DFT results

DFT-PBEsol gives the lanthanum ruthenium germanide LaRuGe3 [#107] a resistivity at 300 K of 25 μΩ cm.
DFT-PBEsol predicts that the scandium gold germanide ScAuGe [#186] (uniaxial strain ε = +0.5% along [11-20]) (remark: doubtful) has a resistivity at 300 K of 53 μΩ cm. As measured, unstrained ScAuGe (P63mc) has a resistivity of 60 μΩ cm (polycrystal, 300 K).
DFT-PBEsol predicts that the aluminum carbide Al3C [#166] has a resistivity at 300 K of 9 μΩ cm.
DFT-PBEsol predicts that NbW2RuC4 [Cmm2] has a resistivity at 300 K of 26 μΩ cm.